First-principles data

crystal & symmetry & case & theory & result & experiment \\
\hline
Hf1 N3 Ti2 & Immm & - & DFT-r2SCAN & cell volume per atom 10.3 Å³/atom & - \\
Cr15 O88 Se1 Ta16 & R3m & - & r2SCAN+rVV10 & magnetization M 0.00 μB per atom & - \\
TlHo5Te4 & I4/m & - & r2SCAN+rVV10 & formation energy per atom -1.34 eV atom⁻¹ & - \\
I6 O4 Pr3 Ta1 & P6$_{3}$/m & - & r2SCAN+rVV10 & density ρ 6.13 g/cm³; E$_{hull}$ (compound itself excluded from the hull) 41 meV per atom & - \\
O6 Sr3 Te1 & P2$_{1}$/c & - & DFT-r2SCAN & magnetization M 0.00 μB per atom & - \\
Cu1 Ge2 Zr1 & P4/nmm & (101) surface & DFT-r2SCAN & workfunction 4.90 eV & - \\
Ru1 Sb1 & Pnma & - & DFT-PBEsol & cell volume per atom 18.1 Å³/atom & volume = 18.15 Å³/atom (diffraction) \\
Hf3AlC & Cmcm & (130) surface & DFT-r2SCAN & workfunction 3.96 eV & - \\